Simulation summary

In₂(NO₂)Cl₅ (space group P1, #1) | rev-vdW-DF2 | V/N 23.2 Å³/atom
KNa₂As (space group Fm3̄m, #225) | r²SCAN | V/N 24.6 Å³/atom
Ca₇Hg₅O₆Br₁₂ (space group Pm, #6) | r2SCAN+rVV10 | V/N 24.7 Å³/atom
La₃Pt (space group Pnma, #62) | r²SCAN | V/N 32.2 Å³/atom
HgIn₂S₄ (space group Fd3̄m, #227) | r2SCAN+rVV10 | V/N 23.1 Å³/atom; vs experiment: volume = 22.57 Å³/atom (diffraction)
Pd2TiTe2 (space group P-3m1) | GGA-PBEsol | V/N 22.7 Å³/atom
Na₂BaAs₂ (space group I4/mmm, #139) | r²SCAN | V/N 27.1 Å³/atom
Ti₃PO₂ (space group P3̄m1, #164) | r²SCAN | V/N 11.7 Å³/atom